Calculated properties

At the LDA level, rhombohedral ordered Mg2Si0.5Ge0.5 (space group R-3m) shows a mean atomic volume of 21.0 Å³ per atom. At the GGA-PBEsol level, tetragonal SrCo2P2 (space group I4/mmm) (-0.8% uniaxial strain along [001]) shows a mean atomic volume of 15.8 Å³ per atom. Experimentally, unstrained SrCo2P2 (I4/mmm) has a volume of 16.71 Å³/atom (diffraction). According to PET-OMat-S (machine-learned potential), Hf2ZrRuN4 (space group Pmmm) has a mean atomic volume of 11.4 Å³ per atom. At the PET-OMat-S (machine-learned potential) level, trigonal Li3Cu3PAs (space group P3m1) (-1% uniaxial strain along [1-100]) shows a mean atomic volume of 13.8 Å³ per atom.